Simulation summary

At the HSE level, Ag2TaNbO6 [C2/m] shows a computed minimum direct energy gap of 3.24 eV and a computed band gap with SOC of 3.20 eV.
At the HSE level, CuMnP2S6 [C2] shows a computed minimum direct energy gap of 1.14 eV.
At the r²SCAN level, calcium pyroniobate (Ca$_2$Nb$_2$O$_7$) [No. 9] shows a computed minimum direct energy gap of 2.08 eV.
According to HSE, Cs$_4$HgP$_2$ [No. 166] has a computed minimum direct energy gap of 1.80 eV.
At the HSE level, PbCdI4 [P2/m] shows a computed minimum direct energy gap of 3.32 eV and a computed band gap with SOC of 2.62 eV.
At the HSE level, arsenic(III) oxychloride (AsOCl) [No. 4] shows a computed minimum direct energy gap of 3.93 eV.
According to HSE, KScS$_2$ [No. 166] has a computed minimum direct energy gap of 3.71 eV.
According to HSE, Ag$_2$CuTaS$_4$ [No. 111] has a computed minimum direct energy gap of 3.30 eV.
At the HSE level, LiMnN [No. 129] shows a computed minimum direct energy gap of 1.95 eV.
At the r²SCAN level, barium thiocyanate (Ba(SCN)$_2$) [No. 15] shows a computed minimum direct energy gap of 3.86 eV.
According to HSE, K$_2$RhInH$_6$ [No. 225] has a computed minimum direct energy gap of 0.92 eV.
According to HSE, KAg2P [Fddd] has a computed minimum direct energy gap of 1.31 eV.
At the HSE level, Li$_3$MgZrN$_3$ [No. 160] shows a computed minimum direct energy gap of 3.13 eV.
At the HSE level, CaB$_2$O$_3$F$_2$ [No. 157] shows a computed minimum direct energy gap of 9.00 eV.
According to HSE, palladium(II) selenite (PdSeO$_3$) [No. 11] has a computed minimum direct energy gap of 3.22 eV.
At the HSE level, silver monoiodide-IV shows a computed minimum direct energy gap of 2.43 eV. Experiment gives AgI (P63mc) a band gap of 2.8 eV.